Calculated properties

| crystal | symmetry | case | theory | remark | result | lab value |
|---|---|---|---|---|---|---|
| Hf₃BC₃ | P4/mmm | - | HISS | - | theoretical band gap 0.00 eV | - |
| NaAgZnSnS₄ | I4̄ | - | HSE06 | - | theoretical smallest direct gap 2.003 eV | - |
| ordered ZnS₀.₂₅Se₀.₂₅Te₀.₅ | I4̄2m | - | LDA | - | elastic Debye temperature 267.7 K | - |
| ordered In₀.₅Al₀.₅O | P6₃/mmc | - | vdW-DF2 | - | elastic constant C44 41.99 GPa; Poisson's ratio (Hill average) 0.239; longitudinal speed of sound in a polycrystal 6.041 km/s; transverse speed of sound in a polycrystal 3.538 km/s; elastic Debye temperature 495.3 K | - |
| VPb2Br6 | C2/m | - | rVV10 | without LO-TO splitting | highest zone-center phonon 211 cm⁻¹ | - |
| YScCSe | P6₃mc | - | PBEsol | without LO-TO splitting | highest zone-center phonon 542 cm⁻¹ | - |
| La₂Zn₂PSbO₂ | P4mm | +1.5% [100] uniaxial strain | GAM | without LO-TO splitting | highest zone-center phonon 383 cm⁻¹ | - |
| Sc₂Te | I4/mmm | (001) biaxial strain, ε∥ = +3%, ε⊥ = 0 | LDA | - | theoretical band gap 0.00 eV | - |
| MgIn₃O | Pm3̄m | - | PBEsol | - | formation energy -0.22 eV per atom | - |
| NaAgS | P6₃/mmc | - | LDA | without LO-TO splitting | highest zone-center phonon 236 cm⁻¹ | - |
| BeCuAuSiSe4 | I-4 | - | PBEsol | doubtful: the gap is so narrow that the bands may be inverted | electron effective mass 0.06 electron masses | - |
| Al5C3N | P63mc | -2% biaxial strain in the (0001) plane | r2SCAN | - | volume 10.9 Å³ per atom | unstrained Al5C3N (P63mc): volume = 11.22 Å³/atom (diffraction) |
| Hg₃S₂Te | P6₃mc | - | Stillinger-Weber (force field) | - | lowest optical phonon at the zone centre (negative if imaginary) 21.51 cm⁻¹ | - |
| MgYPt₂ | P4/mmm | - | HSEsol+SOC | - | volume 18.0 Å³ per atom | - |
| PbCdSn2Te4 | P2/m | -2.4% uniaxial strain along [001], other dimensions held | r2SCAN | - | energy relative to the unstrained cell 4.525 meV/atom; uniaxial stress, positive in tension -1.941 GPa | - |
| ordered Mg₀.₅Cd₀.₅S | P3m1 | -1% [11̄00] uniaxial strain | CHGNet 0.3.0+D3(BJ) (machine-learned potential) | - | lowest optical phonon at the zone centre (negative if imaginary) 31.30 cm⁻¹ | - |
| GaSc₃N₃As | P3m1 | - | HSE12s | - | theoretical band gap 0.22 eV | - |
| ikunolite (Bi₄S₃) | - | - | r2SCAN | - | theoretical band gap 0.00 eV | - |
| LiF | I4/mmm | - | rVV10 | doubtful: two programs disagree under rVV10 | volume 10.4 Å³ per atom | LiF (Fm-3m): volume = 8.17 Å³/atom (diffraction) |
| Cu₃AsS₄ | P4̄3m | -2% [110] uniaxial strain | HSE06 | - | energy relative to the unstrained cell 2.144 meV/atom; uniaxial stress, positive in tension -1.885 GPa | - |
| Fe2Co2Al | R-3m | - | HSE06 | - | bulk modulus 147 GPa | - |
| ScPtRhIn | F4̄3m | - | r2SCAN | without LO-TO splitting | highest zone-center phonon 228 cm⁻¹ | - |
| Sr₃Bi₂Se₆ | R3̄m | - | mTASK | - | theoretical smallest direct gap 1.674 eV | - |
| Sr₄SnS₅ | R3̄m | - | PBEsol | - | lowest optical phonon at the zone centre (negative if imaginary) 38.96 cm⁻¹; mean electronic relative permittivity 6.054; long-wavelength refractive index (mean over directions) 2.461 | - |